When Ta2W [I4/mmm, no. 139] is calculated with r2SCAN+rVV10, the cell volume per atom is 17 Å³ per atom.
We ran DFT-PBEsol on U2Fe3Si [P63/mmc, no. 194] and found that its cell volume per atom is 14 Å³ per atom.
We ran DFT (LDA) on InSnTe2 [R-3m] and found that its cell volume per atom is 29 Å³ per atom.
When Mn3V2Si3O12 [Ia-3d] is calculated with r2SCAN+U, the cell volume per atom is 10 Å³ per atom. In the lab, it shows a volume of 10.35 Å³/atom (diffraction).
We ran DFT-r2SCAN on Cd3MnTe4 [Pmm2, no. 25] and found that its cell volume per atom is 34 Å³ per atom.
We ran DFT-HSE06 on Ag4TeS5 [I4/m, no. 87] and found that its cell volume per atom is 20 Å³ per atom.
We ran DFT-HSE06 on Sc2GeS4 [Pnma, no. 62] and found that its cell volume per atom is 21 Å³ per atom.
When ZrSnO4 [P2/c, no. 13] is calculated with DFT-PBEsol, the cell volume per atom is 12 Å³ per atom.
When NaSrBP2O8 [Cc] is calculated with DFT-r2SCAN, the cell volume per atom is 13 Å³ per atom.
When CaW2B6 [Immm, no. 71] is calculated with DFT-r2SCAN, the cell volume per atom is 10 Å³ per atom.
When GaOsO4 [I41md, no. 109] is calculated with DFT-r2SCAN, the cell volume per atom is 10 Å³ per atom.
When In3AsS3 [Cm, no. 8] is calculated with HSEsol, the cell volume per atom is 27 Å³ per atom.